DFT results

Task: estimate the r2SCAN result for Ca2Hf2ON3 (R-3m).
Answer: formation energy -2.08 eV/atom

In experiments on InSb (F-43m), the formation enthalpy is -30.5 kJ/mol.
Task: estimate the r2SCAN+rVV10 result for InSb (Pbam).
Answer: formation energy -0.16 eV/atom

Q: What does r2SCAN give for Ta2IrAl3 (P6_3/mmc)?
A: The formation energy is -0.65 eV/atom.

Q: What does r2SCAN give for LiAl3H (P4/nmm)?
A: The formation energy is -0.08 eV/atom.

Q: What does r2SCAN+rVV10 give for Ba3La2Ge2Se4 (R-3m)?
A: The formation energy is -1.92 eV/atom.

Task: estimate the r2SCAN result for LiB4 (Immm).
Answer: formation energy 0.32 eV/atom

Task: estimate the r2SCAN result for Mg2Nb3AlB12 (P6/mmm).
Answer: formation energy -0.48 eV/atom

In experiments on Li2TiO3 (C2/c), the formation enthalpy is -1670.7 kJ/mol (298.15 K).
Q: What does r2SCAN+U give for Li2TiO3 (lithium metatitanate) (Cmc2_1)?
A: The formation energy is -2.80 eV/atom.